First-principles data

1. ScGa2PO7 (Cm), +0.75% uniaxial strain parallel to [010]: LDA d_max from P to its first coordination shell 1.562 angstrom, mean transverse strain ε_trans -0.184 %
2. Ag5CuSn2 (Immm), (010) plane strained biaxially by +1.6%: PBE density of states within about 0.2 eV of the Fermi energy 0.332 states/eV per atom, strain energy per atom 2.290 meV/atom, mean biaxial stress (tension positive) 1.135 GPa
3. Mg2CrMoO8 (Amm2), -2.25% uniaxial strain along [100], other dimensions held: PBEsol average nearest-neighbor distance 1.753 angstrom, minimum first-shell coordination distance d_min of O 1.614 angstrom, d_max from O to its first coordination shell 1.792 angstrom
4. Al3B3N4P2 (Amm2): PBE+D3(BJ) volume 13.5 A^3/atom
5. CaSc2ZrO6 (P21/c): PBEsol a-axis length 8.887 angstrom, b-axis length 5.141 angstrom, unit-cell parameter c 5.507 angstrom, D_calc 4.189 g/cm^3, average nearest-neighbor distance 2.056 angstrom, conventional unit-cell parameter β 91.69 deg
6. ordered In0.25Ga0.125Al0.625N (P3m1): PET-MAD-S 1.6 (machine-learned potential) volume 11.8 A^3/atom
7. wurtzite lithium fluoride (P63mc): PET-OMat-S (machine-learned potential) lowest optical phonon frequency at Γ (imaginary shown as negative) 136.3 cm^-1
8. tetragonal BaTiO3 (P4mm): SCAN calculated direct band gap 2.573 eV; vs measured: smallest direct gap = 3.13 eV (tetragonal, single crystal, 298 K, from k^2 extrapolation, optical absorption edge)
9. silica (SiO2) (Ima2), ε_biax = +2.25% in the (100) plane, all other strains zero: PBEsol strain energy per atom 2.774 meV/atom, mean biaxial stress (tension positive) 1.107 GPa
10. ZrGeSiN4 (Pm): PBE (remark: doubtful) hole eff. mass (directional harmonic avg.) 1.597 m₀
11. ordered Ga0.75Al0.25P0.75As0.25 (Cm), (001) plane strained biaxially by +2.4%: PBE strain energy per atom 8.940 meV/atom, mean biaxial stress (tension positive) 2.773 GPa
12. Ga3AlN4 (P3m1), -2.25% uniaxial strain along [0001]: PBE mean transverse strain ε_trans 0.446 %
13. bismuth tantalate (BiTaO4) (Pmn21): PBE0@PBE calculated VBM–CBM gap 4.23 eV; vs measured: BiTaO4 (phase not stated): band gap = 2.7 eV
14. potassium niobate (KNbO3) (Amm2), +1% uniaxial strain parallel to [100]: GW (G0W0 from LDA) calculated direct band gap 4.458 eV
15. CoZn2V2O8 (C2/c): PBE+U formation enthalpy -1.98 eV/atom
16. ordered W0.25Mo0.75S1.5Se0.5 (P-6m2), +2.25% uniaxial strain parallel to [11-20]: GFN1-xTB (tight binding) calculated direct band gap 0.410 eV
17. PbMgSSe (Pm), under 4 GPa: HSEsol calculated VBM–CBM gap 0.00 eV
18. cubic strontium fluoride (Fm-3m), (110) plane strained biaxially by +2.4%: PBEsol volume 16.4 A^3/atom; vs measured: unstrained SrF2 (Fm-3m): volume = 16.26 Å³/atom (diffraction)
19. Ba8P4OH2 (I4/mmm): PBEsol D_calc 4.811 g/cm^3, average nearest-neighbor distance 2.758 angstrom, unit-cell parameter c 34.72 angstrom
20. ordered ZrS0.25Se1.75 (Pm): rev-vdW-DF2 formation enthalpy -1.43 eV/atom
21. Ca2TiMnO6 (P4/mmm): PW91 (remark: not the ground state; doubtful: it includes the strain energy of another functional's geometry) formation enthalpy -2.76 eV/atom
22. HfMo2Cr (P2/m): rSCAN calculated VBM–CBM gap 0.00 eV
23. PbSrZr2O6 (Amm2): PBE calculated VBM–CBM gap 3.49 eV
24. VNbN2 (P-6m2), +3% biaxial strain in the (11-20) plane: PBE volume 10.1 A^3/atom